First-principles data

[DFT (LDA)] Pb4Se3S, free-standing 2D crystal: CBM depth below vacuum = 3.6 eV
[DFT-PBE] ThCr2Si2-type BaRu2As2 (I4/mmm, tetragonal), (1 0 1)-oriented surface, slab thickness = 4.0 Å: CBM depth below vacuum = 4.1 eV
[DFT-PBEsol] Al4PAs2Sb (Cm, monoclinic), (0 1 0)-oriented surface, slab thickness = 8.1 Å: CBM depth below vacuum = 4.4 eV
[SCAN] KAg3Se2 (C2/m), (110) surface, 4.2 Å film: CBM depth below vacuum = 2.5 eV
[hybrid DFT (HSE06)] Bi3SbTe6 (Pm, monoclinic), free-standing 2D crystal, 1 ML: CBM depth below vacuum = 4.2 eV
[DFT-PBEsol] Ga4AlP4As (Imm2, orthorhombic), (1 0 0)-oriented surface, slab thickness = 3.9 Å: CBM depth below vacuum = 3.8 eV
[rev-vdW-DF2] hexagonal MoTe2, free-standing 2D crystal, 3L: CBM depth below vacuum = 4.1 eV; vs experimental value: MoTe2 (P63/mmc): electron affinity 4.14 eV (film, 5.6 nm, UPS valence edge combined with the Tauc gap)
[DFT-PBEsol] Ga2PAs (P-4m2, tetragonal), (1 0 0)-oriented surface, slab thickness = 5.9 Å: CBM depth below vacuum = 5.0 eV
[MS2] MgSb2O6 (P42/mnm, tetragonal), (1 0 0)-oriented surface, slab thickness = 4.7 Å: CBM depth below vacuum = 6.1 eV
[HSEsol] As2Se3, substitutional I on the Se site (site 1 of 3) in a sheet, 16.7% I doping (remark: doubtful): CBM depth below vacuum = 4.3 eV
[DFT (r2SCAN)] BaPI (Cc, monoclinic), (0 1 0)-oriented surface, slab thickness = 12.7 Å (remark: doubtful: the cells may differ in a second way, such as a distortion that only some of them made, so their differences needn't come from the stated change): CBM depth below vacuum = 3.8 eV
[r²SCAN+rVV10] PbCdTe2 (R-3m, rhombohedral), (11-20)-oriented surface, slab thickness = 4.5 Å: CBM depth below vacuum = 3.9 eV